{"formula": "PdRh", "sg": "P4/mmm", "xc": "LDA", "mean density of states in a window of roughly ±0.4 eV centred on EF [states/eV per atom]": 1.651}
{"formula": "LaRu3B2", "sg": "P6/mmm", "xc": "LDA (VWN)", "mean density of states in a window of roughly ±0.4 eV centred on EF [states/eV per atom]": 0.746}
{"formula": "Ga4P3N", "sg": "P-43m", "xc": "PBEsol", "mean density of states in a window of roughly ±0.4 eV centred on EF [states/eV per atom]": 0.043, "G_VRH [GPa]": 57.86, "modulus of elasticity (Hill average) [GPa]": 145.4, "highest Gamma-point phonon wavenumber of the calculated cell [1/cm]": 465.1, "mixing energy relative to GaP and GaN in the F-43m structure [meV atom⁻¹]": 153.5, "Hill-averaged Poisson ratio": 0.256}
{"formula": "ZrScRu2", "sg": "P4/mmm", "xc": "optB88-vdW", "mean density of states in a window of roughly ±0.4 eV centred on EF [states/eV per atom]": 0.460}
{"formula": "AlB2-type HfB2", "sg": "P6/mmm", "xc": "LDA", "mean density of states in a window of roughly ±0.4 eV centred on EF [states/eV per atom]": 0.088}
{"formula": "rocksalt HfC", "xc": "r2SCAN", "mean density of states in a window of roughly ±0.4 eV centred on EF [states/eV per atom]": 0.129, "direction-averaged Drude plasma frequency [eV]": 3.670, "product of resistivity and electron mean free path, averaged over directions [10⁻¹⁶ Ω m²]": 27.98}
{"formula": "TiInN2", "sg": "P4/mmm", "case": "1 + 1 superlattice", "xc": "PBE", "mean density of states in a window of roughly ±0.4 eV centred on EF [states/eV per atom]": 0.437}
{"formula": "NiOsAl2", "sg": "P4/mmm", "xc": "PBEsol", "mean density of states in a window of roughly ±0.4 eV centred on EF [states/eV per atom]": 0.288, "G_VRH [GPa]": 120.8, "modulus of elasticity (Hill average) [GPa]": 304.8, "highest Gamma-point phonon wavenumber of the calculated cell [1/cm]": 417.3, "Hill-averaged Poisson ratio": 0.262, "isotropic aggregate VP [km s⁻¹]": 6.145}
{"formula": "Mg3CdAg4", "sg": "Im-3m", "xc": "PBE", "mean density of states in a window of roughly ±0.4 eV centred on EF [states/eV per atom]": 0.278, "mixing energy relative to MgAg and CdAg in the Pm-3m structure [meV atom⁻¹]": -3.713}
{"formula": "CuRh", "sg": "P4/mmm", "xc": "PBE", "mean density of states in a window of roughly ±0.4 eV centred on EF [states/eV per atom]": 1.510, "G_VRH [GPa]": 54.15, "modulus of elasticity (Hill average) [GPa]": 148.0, "alloy formation energy referenced to the Fm-3m phases of rhodium and copper [meV atom⁻¹]": 146.4, "Hill-averaged Poisson ratio": 0.366, "isotropic aggregate VP [km s⁻¹]": 4.973}
{"formula": "Al", "sg": "Fm-3m", "xc": "LDA", "mean density of states in a window of roughly ±0.4 eV centred on EF [states/eV per atom]": 0.413}
{"formula": "Na", "sg": "R-3m", "xc": "AM05", "mean density of states in a window of roughly ±0.4 eV centred on EF [states/eV per atom]": 0.475}
{"formula": "Ru", "sg": "Fm-3m", "xc": "PW91", "mean density of states in a window of roughly ±0.4 eV centred on EF [states/eV per atom]": 1.071}
{"formula": "Zr2Ir", "sg": "I4/mcm", "xc": "PBE", "mean density of states in a window of roughly ±0.4 eV centred on EF [states/eV per atom]": 1.081}
{"formula": "NbMo", "sg": "Pm-3m", "xc": "PBEsol", "mean density of states in a window of roughly ±0.4 eV centred on EF [states/eV per atom]": 0.662, "G_VRH [GPa]": 89.93, "modulus of elasticity (Hill average) [GPa]": 239.2, "highest Gamma-point phonon wavenumber of the calculated cell [1/cm]": 259.0, "alloy formation energy referenced to the Im-3m phases of molybdenum and niobium [meV atom⁻¹]": -126.2, "Hill-averaged Poisson ratio": 0.330}
{"formula": "Fe", "sg": "Fm-3m", "xc": "PBE", "remark": "doubtful", "mean density of states in a window of roughly ±0.4 eV centred on EF [states/eV per atom]": 1.641}
{"formula": "HfZrC2", "sg": "P4/mmm", "case": "1 + 1 superlattice", "xc": "PBE", "mean density of states in a window of roughly ±0.4 eV centred on EF [states/eV per atom]": 0.153}
{"formula": "Sr5Pb3", "sg": "I4/mmm", "xc": "PBE", "remark": "doubtful", "mean density of states in a window of roughly ±0.4 eV centred on EF [states/eV per atom]": 0.640}
{"formula": "ZrScN2", "sg": "P4/mmm", "xc": "MS2", "mean density of states in a window of roughly ±0.4 eV centred on EF [states/eV per atom]": 0.203}
{"formula": "ZnCdO2", "sg": "P4/mmm", "xc": "LDA", "remark": "doubtful", "mean density of states in a window of roughly ±0.4 eV centred on EF [states/eV per atom]": 0.036}
{"formula": "fcc La", "sg": "Fm-3m", "xc": "LDA", "mean density of states in a window of roughly ±0.4 eV centred on EF [states/eV per atom]": 1.598}
{"formula": "Sc2AlIn5", "sg": "I4/mmm", "xc": "PBE", "mean density of states in a window of roughly ±0.4 eV centred on EF [states/eV per atom]": 0.467, "mixing energy relative to ScAl3 and ScIn3 in the Pm-3m structure [meV atom⁻¹]": 37.00}
{"formula": "Ti2CN", "sg": "P4/nmm", "case": "2 + 2 superlattice", "xc": "r2SCAN", "mean density of states in a window of roughly ±0.4 eV centred on EF [states/eV per atom]": 0.267}
{"formula": "anti-CdI2-type Ta2C", "xc": "r2SCAN", "mean density of states in a window of roughly ±0.4 eV centred on EF [states/eV per atom]": 0.241, "direction-averaged Drude plasma frequency [eV]": 3.809, "bare in-plane plasma frequency ωp,ab [eV]": 3.664, "c-axis Drude plasma frequency [eV]": 4.083, "product of resistivity and electron mean free path, averaged over directions [10⁻¹⁶ Ω m²]": 22.42, "resistivity–mean free path product in the basal plane [10⁻¹⁶ Ω m²]": 24.09}
{"formula": "rock-salt TiN", "sg": "Fm-3m", "experiment": "plasma energy 7 eV", "xc": "PBEsol", "mean density of states in a window of roughly ±0.4 eV centred on EF [states/eV per atom]": 0.401, "direction-averaged Drude plasma frequency [eV]": 7.923, "product of resistivity and electron mean free path, averaged over directions [10⁻¹⁶ Ω m²]": 5.941}
{"formula": "Sc2CuAu", "sg": "P4/mmm", "xc": "r2SCAN", "mean density of states in a window of roughly ±0.4 eV centred on EF [states/eV per atom]": 0.679}
{"formula": "ZrTa3C4", "sg": "Pm-3m", "xc": "PBE", "mean density of states in a window of roughly ±0.4 eV centred on EF [states/eV per atom]": 0.305}
{"formula": "rocksalt ZrC", "sg": "Fm-3m", "xc": "PBE", "mean density of states in a window of roughly ±0.4 eV centred on EF [states/eV per atom]": 0.152}
{"formula": "rocksalt ScSe", "sg": "Fm-3m", "xc": "optB88-vdW", "mean density of states in a window of roughly ±0.4 eV centred on EF [states/eV per atom]": 0.587}
{"formula": "Pt6ZnSn", "sg": "Fm-3m", "xc": "optB88-vdW", "mean density of states in a window of roughly ±0.4 eV centred on EF [states/eV per atom]": 0.593}
{"formula": "In4As3N", "sg": "P-43m", "xc": "PBEsol", "remark": "doubtful", "mean density of states in a window of roughly ±0.4 eV centred on EF [states/eV per atom]": 0.132}
{"formula": "AlB2-type MgB2", "sg": "P6/mmm", "experiment": "shear modulus 115.6 GPa (polycrystal, 295 K, resonant ultrasound spectroscopy), Young's modulus 272.5 GPa (ceramic, resonant ultrasound spectroscopy)", "xc": "PBEsol", "mean density of states in a window of roughly ±0.4 eV centred on EF [states/eV per atom]": 0.233, "G_VRH [GPa]": 121.5, "modulus of elasticity (Hill average) [GPa]": 288.0, "C11 [GPa]": 443.5, "C12 [GPa]": 47.19, "C13 [GPa]": 44.95}